DFT results

Formula  Space group  Case  Functional  Remark  Highest phonon wavenumber at q = 0 (without LO–TO splitting) [cm⁻¹]  measured
Cs2SnCl2I2  I4/mmm  +1.6% biaxial strain in the (100) plane, other dimensions held  PBEsol  without LO-TO splitting  113  -
trigonal Pb3Hg2ZnS6  P3m1  -  PBEsol  without LO-TO splitting  306  -
Cd3BeSeTe3  R3m  -  PET-OMAD-S (machine-learned potential)  without LO-TO splitting  509  -
2H beta-CuCNS  -  +1% biaxial strain in the (10-10) plane, other dimensions held  r2SCAN  without LO-TO splitting  2193  unstrained CuCNS (3-layer polytype, R3m): highest zone-centre phonon 2173 cm⁻¹ (powder, Raman)
Rb2Li2PbO4  C2/m  -  PBEsol  without LO-TO splitting  576  -
CsRbTe  P4/nmm  +1.5% biaxial strain in the (001) plane  r2SCAN  without LO-TO splitting  79  -
monoclinic GaVO4 (gallium vanadate)  P2/c  -  SevenNet-l3i5 (machine-learned potential)  without LO-TO splitting  755  -
tetragonal MgTeO4  I-4  -  HISS  without LO-TO splitting  954  -
tetragonal WPtAg  P4/nmm  +2.4% biaxial strain in the (001) plane, other dimensions held  PBEsol  without LO-TO splitting  208  -
orthorhombic In4AlPAs4  Imm2  +1% uniaxial strain along [100]  PET-OMAD-S (machine-learned potential)  without LO-TO splitting  340  -
tetragonal Pd2PtAl3  P4/mmm  -  HSE06  without LO-TO splitting  321  -
Zr2Fe2Al  Immm  +3% uniaxial strain along [100], other dimensions held  r2SCAN  without LO-TO splitting  311  -